{"compound": "trigonal Hg3STe2", "space_group": "P3m1", "system": "-0.75% uniaxial strain along [0001]", "method": "PBEsol", "remark": "without LO-TO splitting", "top optical phonon [cm⁻¹]": 234}
{"compound": "hafnon (HfSiO4)", "system": "+3% shear strain between [110] and [001]", "method": "PBEsol", "remark": "without LO-TO splitting", "top optical phonon [cm⁻¹]": 1018, "observed": "unstrained HfSiO4 (I41/amd): highest zone-centre phonon = 1018 cm⁻¹ (Raman spectroscopy)"}